DFT results

ZrTi3 (space group P63/mmc), (11-21) surface; r2SCAN meta-GGA; surface energy: 2.11 J/m²
BaAlH₅ (space group Pna2₁, no. 33); r2SCAN meta-GGA; shear modulus: 25 GPa; Young's modulus: 63 GPa
NaMn5Cl12 (space group C2/m); r²SCAN+U+rVV10; bulk modulus: 23 GPa
Sm₂Ir₂Al (space group Immm, no. 71); the Hubbard-I limit (on PBEsol, with multiplets scaled to measurement); height of the empty 4f level above the Fermi level: 1.33 eV; valence of the lanthanide in the Hubbard-I limit: 3